Calculated properties

## MoWS2Se2 (space group #187)
PET-OMAD-S+D3(BJ) (machine-learned potential) results
bulk modulus B: 79 GPa

## ZnMgO2 (space group #160), at 3 GPa
PBE results
mean atomic volume: 12.0 Å³/atom

## AlScIn2N4 (space group #121)
PBE results
conduction-band effective mass: 0.23 m_0

## Al10Ni3Rh2 (space group #123)
PBE results
mean atomic volume: 16.0 Å³/atom

## GeSiAs2Cl2 (space group #5), +0.75% biaxial strain in the (001) plane
HSE06@PBE results
calculated direct band gap: 1.784 eV

## Cd2SSe (space group P3m1), +0.5% biaxial strain in the (0001) plane
optB88-vdW results
calculated band gap: 0.53 eV

## ZrGeSi2O8 (space group #156)
PBEsol results
conduction-band effective mass: 0.68 m_0

## AlB3N3P (space group #25)
PBE+D3(BJ) results
lowest ω_opt(Γ) (< 0 if imaginary): -144.1 1/cm

## FeRu (space group #221)
PBE results
near-Fermi-level density of states (DOS, window half-width ≈ 0.2 eV): 1.422 states/eV per atom
mean magnitude of the group velocity on the Fermi surface: 3.627 10⁵ m/s
spin polarization ratio near the Fermi energy: -9.93 %
maximum spin magnetic moment on a single atom: 2.498 μ_B
total energy with respect to the Cmmm structure: -79.41 meV/atom

## Zr3NbC4 (space group R-3m), +2% biaxial strain in the (0001) plane, other dimensions held
PET-OMat-S (machine-learned potential) results
total energy per atom referenced to zero strain: 16.85 meV/atom
⟨σ∥⟩ (tension positive): 10.28 GPa

## Mn2Fe3Pt3 (space group Pmm2)
PET-OMat-S (machine-learned potential) results
bulk modulus B: 260 GPa

## AgCsFCl (space group #123)
PET-MAD-S 1.6 (machine-learned potential) results
Hill shear modulus: 8.24 GPa
VRH Young's modulus: 21.92 GPa
elastic stiffness coefficient c11: 19.23 GPa
elastic stiffness coefficient c12: 16.94 GPa
elastic stiffness coefficient c13: 10.46 GPa
elastic stiffness coefficient c33: 115.0 GPa

## Pd2CeSi2 (space group #139)
PBE+U results
maximum spin magnetic moment on a single atom: 0.003 μ_B
observed: ordered moment = 0.66 μB (for Ce)

## BAlNP (space group #160), +1% biaxial strain in the (0001) plane
r2SCAN results
calculated direct band gap: 2.037 eV

## Au2BrI (space group #38)
LDA results
total density of states (TDOS) at EF: 0.084 states/eV per atom

## HfGeO4 (space group Cmmm), +1.5% biaxial strain in the (001) plane
LDA results
cell parameter a: 6.551 Å
b lattice parameter: 6.675 Å
lattice parameter c: 2.995 Å
ρ_calc: 7.991 g/cm^3
avg. NN distance rNN: 1.937 Å
shortest O–neighbor distance in the first coordination shell: 1.904 Å

## K2GeBr6 (space group #14)
HSE06@PBE results
calculated band gap: 2.01 eV

## rock-salt GaP
PBE results
bulk modulus B: 88 GPa
observed: GaP (zincblende, F-43m): bulk modulus = 87.4 GPa (EXAFS)

## Sn2CaSrO6 (space group #225)
r2SCAN results
mean atomic volume: 13.2 Å³/atom

## Al5P2As3 (space group #119), +2% uniaxial strain along [100]
MACE-MPA-0 (machine-learned potential) results
mean atomic volume: 22.4 Å³/atom

## SnCuLu (space group #186)
MACE-MPA-0 (machine-learned potential) results
formation enthalpy: -0.57 eV per atom

## CoHfSi4 (space group #38)
MACE-MPA-0 (machine-learned potential) results
formation enthalpy: -0.24 eV per atom

## SnHfPb2O6 (space group #123)
PBEsol results
directionally averaged hole effective mass (harmonic mean): 1.661 m_0

## WTi3Si8 (space group #8)
PBE results
W-site bond length averaged over the 10 nearest neighbours: 2.678 Å

## one-dimensional long-period superstructure PdCu3 (space group P4/mmm), at 1.5 GPa
WC results
calculated band gap: 0.00 eV
observed: PdCu3 (Fm-3m) at ambient pressure: band gap = 0 eV (a metal, no gap)

## Si3N2P2 (space group #6), on the lattice of Ge3N2P2
PBE results
near-Fermi-level density of states (DOS, window half-width ≈ 0.4 eV): 0.120 states/eV per atom

## MoKAsCl2 (space group #187)
PET-OMat-S (machine-learned potential) results
formation enthalpy: -0.87 eV per atom

## TiHfSr2O6 (space group #123), -0.5% biaxial strain in the (100) plane
PBEsol results
lattice parameter c: 3.999 Å
ρ_calc: 6.507 g/cm^3
avg. NN distance rNN: 2.131 Å
shortest Hf–neighbor distance in the first coordination shell: 1.999 Å
first-shell Hf bond distance (max.): 2.045 Å
ε⊥ (normal to the (100) plane): 0.339 %

## α-quartz SiO2, +0.8% biaxial strain in the (0001) plane
PET-OMat-S (machine-learned potential) results
mean atomic volume: 13.5 Å³/atom
observed: unstrained SiO2 (P3121): volume = 12.58 Å³/atom (diffraction)

## Mg2CaLi (space group #123), +3.6% biaxial strain in the (001) plane
MACE-MPA-0 (machine-learned potential) results
remark: without LO-TO splitting
maximum zone-center phonon frequency (no LO-TO splitting): 277 1/cm

## Al5In2 (space group #12), -0.5% biaxial strain in the (100) plane
LDA results
cell parameter a: 9.003 Å
b lattice parameter: 2.950 Å
lattice parameter c: 9.914 Å
ρ_calc: 4.618 g/cm^3
avg. NN distance rNN: 2.786 Å
shortest Al–neighbor distance in the first coordination shell: 2.730 Å

## ZrSi5C6 (space group P3m1)
PBEsol results
mean atomic volume: 11.3 Å³/atom